Simulation summary

[r2SCAN+rVV10] monoclinic NaZn2InCl6 (C2/c, no. 15): mean atomic volume = 26.9 Å³ per atom
[r²SCAN] orthorhombic YSc2RhIn3Ge2 (Amm2, no. 38): mean atomic volume = 20.5 Å³ per atom
[r²SCAN] tetragonal SrIrPdGa2 (P4/nmm, no. 129): mean atomic volume = 19.5 Å³ per atom
[r²SCAN] LaRhIr2Al4 (R-3m): mean atomic volume = 17.4 Å³ per atom
[r²SCAN] La2Y2Sn2O (I4/mmm): mean atomic volume = 27.1 Å³ per atom
[r²SCAN] La3Rh4Ga2Si2 (Immm): mean atomic volume = 20.1 Å³ per atom
[r²SCAN] rhombohedral Ba2Pt3SbO12 (R-3m, no. 166): mean atomic volume = 14.0 Å³ per atom
[r²SCAN] rhombohedral Pt6Ga8Ge (R-3, no. 148): mean atomic volume = 16.5 Å³ per atom
[r²SCAN] tetragonal Mo5P4 (I4/m, no. 87): mean atomic volume = 15.6 Å³ per atom
[r²SCAN] Cs3Ag2LaF9 (P-3m1): mean atomic volume = 19.8 Å³ per atom
[r2SCAN+U] triclinic Tl3UCl7 (P1, no. 1): mean atomic volume = 32.3 Å³ per atom
[r²SCAN] La2MnPt4Si3 (P-4m2): mean atomic volume = 18.6 Å³ per atom
[r²SCAN] monoclinic Ca3RhSn3 (C2/m, no. 12): mean atomic volume = 26.8 Å³ per atom
[r²SCAN] V12Pt3As (Pmmm): mean atomic volume = 13.6 Å³ per atom
[r2SCAN+rVV10] TaF5 (C2/m): mean atomic volume = 13.2 Å³ per atom [experiment: volume 14.23 Å³/atom (diffraction)]
[r²SCAN] Sr2Ge (P63/mmc): mean atomic volume = 32.1 Å³ per atom [experiment: Sr2Ge (Pnma): volume 33.67 Å³/atom (diffraction)]
[r2SCAN+rVV10] Ba3In2I8 (C2/m): mean atomic volume = 50.1 Å³ per atom
[r²SCAN] full-Heusler Li2CaSn: mean atomic volume = 20.7 Å³ per atom
[r²SCAN] Li2Rh2GeO6 (C2/m): mean atomic volume = 10.1 Å³ per atom
[r²SCAN] Nb3B2As (P63/mmc): mean atomic volume = 14.0 Å³ per atom
[r²SCAN] orthorhombic La2NbO5 (Pnma, no. 62): mean atomic volume = 16.0 Å³ per atom
[r²SCAN] tetragonal Zr4IrCu (P4/mmm, no. 123): mean atomic volume = 19.5 Å³ per atom
[r²SCAN] rhombohedral Zr2BiP (R3m, no. 160): mean atomic volume = 22.0 Å³ per atom
[r²SCAN] Ba4In2O (I41/amd): mean atomic volume = 33.4 Å³ per atom